Computed values

crystal  symmetry  system  theory  result  experiment
CoPdGe2  P21/c  2 + 2 superlattice  PET-OMat-S (machine-learned potential)  G_Hill 58.31 GPa; Young's modulus (Voigt–Reuss–Hill average) 153.3 GPa; Poisson's ratio νH in the Hill approximation 0.315; vL (polycrystal) 4.985 km/s; transverse wave speed cT in a polycrystalline solid 2.591 km/s; Debye temperature (elastic) 351.2 K  -
HgCdSe2  I-42d, No. 122  -  M08-SO  theoretical VBM–CBM gap 2.0 eV  -
Ni2C  P6_3/mmc, No. 194  -  HSE06  density of states within about 0.4 eV of the Fermi energy 0.171 states/eV per atom  -
HfPtCo2Ni2  Imm2, No. 44  1:1 superlattice  PBEsol  average bond length from Co to its 6 closest atoms 2.352 Å  -
USbAsO6  Cm, No. 8  1:1 superlattice  MACE-MPA-0+D3(BJ) (machine-learned potential)  formation energy per atom -2.2 eV/atom  -
CdTiAl2  P4/mmm, No. 123  -  r2SCAN  mean atomic volume 17 Å3/atom  -
clausthalite (lead selenide)  -  -  PET-MAD-S 1.6 (machine-learned potential)  mean atomic volume 30 Å3/atom  volume = 28.45 Å³/atom (120 K, diffraction)
3C-SiC  F-43m  -  GFN1-xTB (tight binding)  mean atomic volume 11 Å3/atom  volume = 10.35 Å³/atom (diffraction)